Compound; Symmetry; System; Theory; Remark; Volume [Å³/atom]; observed
AgNaMnTe2; F222; -; DFT-PBEsol; -; 26; -
V6Ru7; R-3m; -1.5% uniaxial strain along [0001]; DFT-PBEsol; -; 13; -
ordered Cd0.8Hg0.2Se0.4Te0.6; R3m; -; DFT-r2SCAN; -; 33; -
C12H16CdN2O8; C2/m; at 3 GPa; rVV10; -; 9; C12H16CdN2O8 (C2/m) at ambient pressure: volume = 9.86 Å³/atom (293 K, diffraction)
MnFePd2Ni4; P4/mmm; +1% biaxial strain in the (001) plane; PET-OMat-S (machine-learned potential); -; 13; -
cubic TiS2; Fd-3m; -; PET-MAD-S 1.6 (machine-learned potential); -; 20; TiS2 (C2/m): volume = 39.12 Å³/atom (diffraction)
TaIrCo2; Amm2; -; DFT-PBEsol; -; 13; -
SrFeAlSe4; P4/nbm; -; PET-OMat-S (machine-learned potential); -; 27; -
Hg3RbNa2BiAs; P3m1; -; PET-MAD-S 1.6 (machine-learned potential); -; 31; -
La3YLu2O9; P3m1; -; DFT-r2SCAN; -; 15; -
Rb2Ag2ZrSe4; C222; at 2 GPa; PET-OMAD-S (machine-learned potential); -; 27; -
Sc3Co4Hg; R-3m; -; SevenNet-0 (machine-learned potential); -; 15; -
Ta4Cr3C7; R3; spins up-up-down; DFT-r2SCAN; doubtful; 10; -
B2 CoGa; -; at 10 GPa; r²SCAN+SOC; -; 11; CoGa (Pm-3m) at ambient pressure: volume = 11.92 Å³/atom (diffraction)
PdSiTe; Pca21; -; SevenNet-l3i5 (machine-learned potential); -; 21; -
Ta6FeAlGa; P-6; -0.5% uniaxial strain along [0001]; DFT-r2SCAN; -; 17; -
USn; R-3m; +2.4% uniaxial strain along [0001]; DFT-PBEsol; -; 23; -
La4Ti3O12; R-3; -3% biaxial strain in the (11-20) plane; DFT-PBEsol; -; 12; unstrained La4Ti3O12 (R-3): volume = 12.33 Å³/atom (diffraction)
NiAs-type NbS; -; -; r²SCAN+rVV10; -; 16; volume = 15.42 Å³/atom (diffraction)
Zr3SnN; Cmcm; -; HISS; -; 18; -
BeHg3TeS3; Amm2; -; PET-OMAD-S+D3(BJ) (machine-learned potential); -; 23; -
MoP2; Cmc21; at 6 GPa; r²SCAN+rVV10; -; 14; -
Sr2CdSeO6; Fm-3m; -; SCAN; -; 13; -
Sr2AgSb; Fm-3m; -; WC; -; 30; -
Ca3SeTe2; P-3m1; -; DFT-HSE06; -; 30; -
ScHfTaO6; P-31c; -1.5% biaxial strain in the (0001) plane; DFT-HSE06; -; 12; -
Al2SiSe; I-42d; at 4 GPa; DFT-HSE06; -; 22; -
VAg3; P63/mmc; -; DFT-PBEsol; -; 16; -
Yb3Ag2HgGe3; Amm2; -; DFT-PBEsol; -; 20; -
Mo2Co3Ag2; R3m; -; DFT-PBEsol; -; 14; -
2H β-GaSe; -; -2% uniaxial strain along [11-20]; MACE-MPA-0+D3(BJ) (machine-learned potential); -; 25; unstrained GaSe (P63/mmc): volume = 24.13 Å³/atom (diffraction)
GdCdGa; P63/mmc; -; SevenNet-l3i5 (machine-learned potential); -; 23; -